DFT results

We ran DFT (PBEsol) on Al2 C1 S1(110) in I-42d, No. 122 (10.6 Å slab) and found that its γ_surf is 1.60 J m-2.

We ran HSE06 hybrid DFT on palladium replacing copper (PdCu) in stannite-type Cu2CdSnSe4 (10% Pd doping) (remark: doubtful: the result may have an error that comes from the set-up or the analysis) and found that its calculated largest energy gap near the Fermi level is 0.280 eV. In experiments on undoped Cu2CdSnSe4 (stannite, I-42m), the band gap is 0.9 eV (298 K).

When a neutral rhodium-on-iridium antisite defect (RhIr) in Ir1 Rh3 in Pmmm, No. 47 (32 atoms/cell) is calculated with optPBE-vdW, the DOS within ~0.4 eV of EF is 1.278 states/eV per atom.

When the neutral bromine vacancy (VBr) (site 2 of 2) in Br2 Cl1 H1 K4 in P2/m, No. 10 (32 atoms/cell) is calculated with DFT (PBEsol), the total spin magnetic moment of the cell is 1 μ_B and the largest local magnetic moment (spin contribution) is 0.018 μ_B.

When Pd1 Ta3 V2 in Cmmm, No. 65 is calculated with r2SCAN meta-GGA, the DOS within ~0.4 eV of EF is 0.942 states/eV per atom and the mixing energy relative to V5Pd and Ta5Pd in the Cmmm structure is -1.228 meV atom⁻¹.

When Ni2 Pt1(010) in C2/m, No. 12 (3.7 Å slab) is calculated with DFT (PBEsol), the E_vac − EF is 5.39 eV.

We ran HSE06 hybrid DFT on the (100) surface of Ni6SbTe2 in I4mm (3.8 Å film) and found that its DOS within ~0.2 eV of EF is 0.584 states/eV per atom.

We ran SCAN+rVV10 on C substituting for Si in HfWSi in Pnma (1 in 8) (remark: doubtful: it includes the strain energy of another functional's geometry) and found that its substitution energy E_sub is 2.11 eV.

When As2 Ba1 Li4 in R-3m, No. 166 is calculated with DFT (PBEsol), the calculated Eg^dir is 1.168 eV.

We ran r2SCAN meta-GGA on Cd1 Hg1 Se1 Te1 in R3m, No. 160 and found that its cell length a is 4.510 Å, its c-axis length is 22.01 Å, its mass density is 6.677 g/cc, its mean NN distance is 2.707 Å and its separation of the closest pair of atoms is 2.647 Å.

When C14 Laves phase BaMg2 is calculated with r2SCAN meta-GGA, the cell length a is 6.658 Å, the c-axis length is 10.56 Å, the mass density is 3.047 g/cc, the mean NN distance is 3.402 Å and the separation of the closest pair of atoms is 3.201 Å. Experiment gives it a = 6.649, c = 10.676 Å (MgZn2 type (C14)).

When the neutral indium vacancy (VIn) (site 3 of 3) in Ga3 In3 N8 Sc2 in P3m1, No. 156 (48 atoms/cell) is calculated with r2SCAN meta-GGA, the total spin magnetic moment of the cell is 3 μ_B and the largest local magnetic moment (spin contribution) is 0.703 μ_B.

When Br2 H1 K1(11-20) in P63/mmc, No. 194 (10.2 Å slab) is calculated with HSE06 hybrid DFT, the conduction band minimum below the vacuum level is 1.73 eV.

When Ca1 Cu3 O12 Si4 in Im-3, No. 204 is calculated with r2SCAN meta-GGA (remark: doubtful), the average electron effective mass is 7.84 m_e.

We ran optB88-vdW on a neutral zinc-on-magnesium antisite defect (ZnMg) (4-fold site) in Al4 Mg5 Zn4 in P-1, No. 2 (26 atoms/cell) and found that its DOS within ~0.4 eV of EF is 0.382 states/eV per atom.

When silver replacing zinc (AgZn) in Ga1 Li1 O4 Zn2 in I-42m, No. 121 (1 in every 8 substituted) is calculated with DFT (PBEsol), the total spin magnetic moment of the cell is 1 μ_B and the largest local magnetic moment (spin contribution) is 0.307 μ_B.

We ran r2SCAN+rVV10 on a two-dimensional structure of F1 Li1 O3 S1 in C2/m, No. 12 (1 ML) and found that its cleavage energy Ecl is 0.25 J m-2.

When Al1 Mg1 Ni2(110) in Fm-3m, No. 225 (10.3 Å slab) is calculated with mBEEF, the E_vac − EF is 4.45 eV.

We ran HSE06 hybrid DFT on the neutral cobalt vacancy (VCo) in Co2 Ta1 Ti1 in P4/mmm, No. 123 (32 atoms/cell) and found that its DOS within ~0.4 eV of EF is 0.375 states/eV per atom.

We ran HSE03 on the (11-20) surface of Pt3Ni in R-3m (6.8 Å film) (remark: doubtful) and found that its DOS within ~0.2 eV of EF is 0.517 states/eV per atom.

When La1 P4 Sc1 Y2 in P2/m, No. 10 is calculated with r2SCAN meta-GGA, the cell length a is 6.980 Å, the b-axis lattice constant is 4.038 Å and the c-axis length is 6.990 Å.

When the (101) surface of Hf4ZnGa in P4/mcc (4.0 Å film) is calculated with rev-vdW-DF2, the E_vac − EF is 4.01 eV.

We ran SCAN on Cd1 Mg4 Te5(11-20) in R3m, No. 160 (4.6 Å slab) (remark: doubtful: it includes the strain energy of another functional's geometry) and found that its γ_surf is 0.32 J m-2.

When the (100) surface of Zr4NiCu in I422 (6.5 Å film) is calculated with DFT-LDA, the E_vac − EF is 3.45 eV.

We ran HSE06 hybrid DFT on Br1 K3 O1(100) in P4/mbm, No. 127 (7.3 Å slab) and found that its calculated band gap Eg is 1.98 eV.

When Al2 Ge1 Te1 in I-42d, No. 122 is calculated with r2SCAN meta-GGA (remark: doubtful), the average electron effective mass is 0.33 m_e.

We ran HISS on Co2 La6 Rh1(11-20) in P-31m, No. 162 (3.5 Å slab) and found that its E_vac − EF is 2.79 eV.

We ran HSE06 hybrid DFT on Mg5 Zr4(110) in I4/mmm, No. 139 (13.9 Å slab) and found that its E_vac − EF is 3.77 eV.

When SrSm2Al2O7 in I4/mmm is calculated with DFT (PBEsol), the G_VRH is 100.2 GPa, the VRH-averaged elastic modulus E is 252.7 GPa, the elastic stiffness c11 is 298.4 GPa and the elastic stiffness c12 is 100.4 GPa. In experiments on it, the shear modulus is 109.1 GPa (polycrystal, sound velocity) and the Young's modulus is 252.3 GPa (polycrystal, 94.8% dense, sound velocity).

We ran r2SCAN meta-GGA on Hg2 Te3 Zn1(11-20) in P3m1, No. 156 (6.7 Å slab) and found that its mean NN distance is 2.701 Å, its z_max − z_min of the slab's atomic positions is 5.071 Å and its separation of the closest pair of atoms is 2.593 Å.

When scandium replacing nickel (ScNi) in B1 Ni2 in I4/mcm, No. 140 (1 in every 16 substituted) is calculated with r2SCAN+rVV10, the substitution energy E_sub is -0.10 eV.

We ran WC on a (10-10)-cut slab of Bi2 Pd1 Sn3 Sr3 (with a thickness of about 14 Å, orientation given in the ordered crystal's own axes) and found that its DOS within ~0.2 eV of EF is 0.352 states/eV per atom.